Computed values

Experimentally, ScN (Fm-3m) has a volume of 10.94 Å³/atom (diffraction).
Q: What does vdW-DF-cx give for rock-salt ScN?
A: The average volume per atom is 11.3 Å³/atom.